First-principles data

As measured, Mg0.25Zn0.75S (alloy, P63mc) has a band gap of 3.95 eV (film, 300 K, optical transmission). HSE06 predicts that ordered Mg0.25Zn0.75S [P-43m] has a calculated direct gap Eg^dir of 3.57 eV.